1. Mg3Cd3Se2Te4 (P3m1): HSE06 hybrid DFT formation energy -0.90 eV per atom
2. ZrTe2 (Pa-3): vdW-DF3-opt1 (remark: doubtful: it includes the strain energy of another functional's geometry) formation energy -0.64 eV per atom [measured: ZrTe2 (P-3m1): formation enthalpy -294.1 kJ/mol (powder, 298.15 K, fluorine combustion calorimetry)]
3. Si5C3 (P-4m2): HSE06 hybrid DFT (remark: doubtful: it includes the strain energy of another functional's geometry) formation energy 0.92 eV per atom
4. CoCu7 (Fm-3m): HSE06 hybrid DFT (remark: not the ground state; doubtful) formation energy 0.00 eV per atom
5. Fe2Ir4Cu3 (C2/m): HSE06 hybrid DFT (remark: doubtful: it includes the strain energy of another functional's geometry) formation energy 0.02 eV per atom
6. Ag4SeS (R-3m): HSE06 hybrid DFT (remark: doubtful: it includes the strain energy of another functional's geometry) formation energy -0.04 eV per atom
7. ErTlS2 (R-3m): r2SCAN meta-GGA formation energy -1.86 eV per atom
8. In2TeSe (P-6m2): vdW-DF2 formation energy -0.42 eV per atom
9. InSbSe3 (P3m1): rVV10 formation energy -0.36 eV per atom
10. ZnPb3S3Se (Pmmm): HSE06 hybrid DFT (remark: doubtful: it includes the strain energy of another functional's geometry) formation energy -0.47 eV per atom
11. Co2CuSi2 (R3m): GGA-PBEsol formation energy -0.35 eV per atom
12. CoNiAg14 (Cmmm): GGA-PBEsol formation energy 0.14 eV per atom